- In2GaAlO6 (Cm), +4.5% biaxial strain in the (001) plane: PBEsol volume 12.3 Å³/atom
- Al2As3Ga (No. 156), +1.5% biaxial strain parallel to (0001): revPBE+D3(BJ) volume 23.0 Å³/atom
- Ge3Sn (No. 156), +1.5% biaxial strain parallel to (11-20): SevenNet-l3i5 (machine-learned potential) volume 27.0 Å³/atom
- bcc Fe (No. 229): PBEsol volume 11.0 Å³/atom [experiment: volume = 11.78 Å³/atom (298 K, diffraction)]
- C15 Laves phase TaV2, -3% biaxial strain parallel to (001): SevenNet-0 (machine-learned potential) volume 14.9 Å³/atom [experiment: unstrained TaV2 (Fd-3m): volume = 15.29 Å³/atom (diffraction)]
- BaClF (No. 216): PET-OMAD-S (machine-learned potential) volume 26.5 Å³/atom [experiment: BaClF (P4/nmm): volume = 23.56 Å³/atom (diffraction)]
- AsNbPTa (No. 44): PBEsol volume 16.3 Å³/atom
- rock-salt GeS (Fm-3m): CHGNet 0.3.0 (machine-learned potential) volume 19.9 Å³/atom [experiment: GeS (Pnma): volume = 20.48 Å³/atom (diffraction)]
- N4Sn3 (No. 220): r2SCAN volume 14.9 Å³/atom
- InGaO3 (I4/mcm), at 9 GPa: PBE volume 10.6 Å³/atom [experiment: InGaO3 (P63/mmc) at ambient pressure: volume = 11.42 Å³/atom (diffraction)]
- CGe3Si3Sn (No. 38): PET-OMat-S (machine-learned potential) volume 19.3 Å³/atom
- AuNiPdSn (No. 156): PBE volume 18.8 Å³/atom
- L21-AlNi2Ti: PBE volume 12.8 Å³/atom
- SiGe2N4 (I-42d), -1.5% biaxial strain in the (001) plane: WC volume 10.7 Å³/atom
- wurtzite InN: GFN1-xTB (tight binding) volume 17.4 Å³/atom [experiment: volume = 15.39 Å³/atom (diffraction)]
- In4Al3P3As4 (R3m), +0.5% biaxial strain in the (0001) plane: PET-OMat-S (machine-learned potential) volume 25.7 Å³/atom
- HfO6Sr2Ti (No. 38): PBEsol volume 12.9 Å³/atom
- NbPtS4 (No. 12): vdW-DF2 volume 22.2 Å³/atom
- TaAl (P4/mmm): PBEsol volume 16.4 Å³/atom
- GeO8Si2Sn (No. 10), +2.4% biaxial strain parallel to (001): MACE-MPA-0+D3(BJ) (machine-learned potential) volume 9.6 Å³/atom
- GePt6Si2 (No. 174), ε_[0001] = -1%, uniaxial: r2SCAN volume 14.8 Å³/atom
- AlAsIn3N3 (No. 156): PBEsol volume 16.6 Å³/atom
- CoMnNiPd (No. 47): PET-OMat-S (machine-learned potential) volume 12.5 Å³/atom
- low-cristobalite AlPO4 (C2221): PBE volume 15.8 Å³/atom [experiment: AlPO4 (P3121): volume = 12.86 Å³/atom (diffraction)]
- B3InP4 (No. 115): MACE-MPA-0 (machine-learned potential) volume 14.4 Å³/atom
- MnNi (No. 38), ε_[010] = +2%, uniaxial: MEAM (force field) volume 11.8 Å³/atom [experiment: unstrained MnNi (P4/mmm): volume = 11.89 Å³/atom (diffraction)]
- Ac3Ge (No. 194): r2SCAN volume 35.1 Å³/atom
- MnP-type GeNi, -3% biaxial strain parallel to (010): MACE-MPA-0 (machine-learned potential) volume 13.5 Å³/atom [experiment: unstrained GeNi (Pnma): volume = 13.40 Å³/atom (diffraction)]
- In2AlGaN4 (Pm): PBE volume 13.5 Å³/atom
- Ge5STe4 (No. 139), under 1.5 GPa: SevenNet-0 (machine-learned potential) volume 25.3 Å³/atom
- Ga5In3Sb8 (No. 6), ε_[001] = +0.5%, uniaxial: PET-OMAD-S (machine-learned potential) volume 30.9 Å³/atom
- Cu2Ni3Sn2 (No. 8): PET-OMAD-S (machine-learned potential) (remark: doubtful: it relaxed to a cell whose proportions differ from the given one's by over 8%) volume 14.6 Å³/atom